Computed values

GaIn7N8 [Pmm2] was studied in GGA-PBEsol, where its volume equals 15.0 Å3/atom.

Within GGA-PBE, willemite-II trisilicon tetranitride (biaxial ε$_{∥}$ = +3%, (001) plane) is found to have a volume of 10.0 Å3/atom. When unstrained Si3N4 (P63/m) is measured, the volume is 10.40 Å³/atom (295 K, diffraction).

Within GGA-PBEsol, Cu2InGaO4 [P-3m1] (-1.2% uniaxial strain along [1-100]) is found to have a wavenumber of the lowest-lying optical phonon at the Brillouin zone centre (negative if imaginary) of 41.28 cm-1.

Within B3LYP, Al7P3As2Sb2 [R3m] (-4.5% biaxial strain in the (0001) plane, other dimensions held) is found to have a calculated VBM–CBM gap of 0.91 eV.

Within B3LYP, La$_{2}$ScAlO$_{6}$ [Fm$\bar{3}$m] is found to have a calculated VBM–CBM gap of 5.06 eV.

Within GGA-PBEsol, β-tin Si [I41/amd] (+1.2% uniaxial strain along [110]) is found to have a calculated VBM–CBM gap of 0.00 eV. When unstrained Si (diamond cubic, Fd-3m) is measured, the band gap is 1.12 eV (300 K, absorptance spectroscopy with Tauc analysis).

Within PET-OMat-S (machine-learned potential), Zn$_{7}$Mg [P$\bar{6}$m2] is found to have a wavenumber of the lowest-lying optical phonon at the Brillouin zone centre (negative if imaginary) of 82.58 cm-1.

Within rigid-ion Morse (force field), strontium titanium oxide (SrTiO$_{3}$) [P4mm] (external pressure of 1.5 GPa) is found to have a volume of 12.0 Å3/atom. As measured, SrTiO3 (Pm-3m) at ambient pressure has a volume of 11.91 Å³/atom (diffraction).